1. A-type Y2O3 [P-3m1], -1% uniaxial strain along [11-20]: DFT (PBEsol) average volume per atom 13 Å3/atom; vs lab value: unstrained Y2O3 (Ia-3): volume 14.87 Å³/atom (diffraction)
2. orthorhombic MnPd₄Cu₃Ni [No. 42], P = 6 GPa: DFT (PBEsol) unit cell dimension a 3.730 Å, lattice constant b 11.01 Å, unit-cell edge length c 10.97 Å, ρ 10.76 g/cm3, mean distance to the closest neighbouring atom 2.520 Å, shortest Pd–neighbor distance in the first coordination shell 2.493 Å